{"formula": "WSSe", "sg": "#187", "case": "+1% biaxial strain in the (0001) plane, other dimensions held", "xc": "rev-vdW-DF2", "harmonic mean of the directional hole effective masses [m0]": 0.740, "E_strain [meV per atom]": 2.938, "average in-plane stress (tensile positive) [GPa]": 2.528}
{"formula": "S", "sg": "#14", "case": "+2% biaxial strain in the (010) plane", "xc": "HSE06+D3(BJ)", "calculated energy band gap [eV]": 3.33, "measured": "unstrained S (Fddd): band gap = 2.5 eV"}
{"formula": "BaY2FeO6", "sg": "R-3", "xc": "r2SCAN meta-GGA", "density [g/cm^3]": 5.232, "average nearest-neighbor distance [Å]": 2.088, "unit cell dimension a [Å]": 6.012, "c-axis lattice parameter [Å]": 14.20, "average of the 6 shortest interatomic distances from the Y site [Å]": 2.293}
{"formula": "RbZnP", "sg": "P-6m2", "xc": "DFT-LDA", "harmonic mean of the directional hole effective masses [m0]": 0.241, "G_H [GPa]": 29.54, "Hill-averaged Young's modulus [GPa]": 72.61, "c11 [GPa]": 122.9, "c12 [GPa]": 37.61}
{"formula": "Li2HAsS4", "sg": "P1", "case": "on the lattice of Li2HPS4", "xc": "HSE06 hybrid DFT", "CBM effective mass [m0]": 0.97}
{"formula": "Pd2Ag2Sn3", "sg": "#38", "xc": "PET-OMat-S (machine-learned potential)", "G_H [GPa]": 16.07, "Hill-averaged Young's modulus [GPa]": 44.60, "isotropic Poisson ratio (VRH)": 0.388, "longitudinal wave velocity of the polycrystalline aggregate [km/s]": 3.159, "polycrystalline transverse sound velocity [km/s]": 1.353, "θ_D from the mean sound velocity [K]": 164.5}
{"formula": "w-InN", "xc": "DFT-LDA", "cell volume per atom [Å³ per atom]": 15.3, "measured": "volume = 15.39 Å³/atom (diffraction)"}
{"formula": "Ta3W2Mo", "sg": "#65", "case": "+0.5% biaxial strain in the (100) plane", "xc": "r2SCAN meta-GGA", "cell volume per atom [Å³ per atom]": 16.8}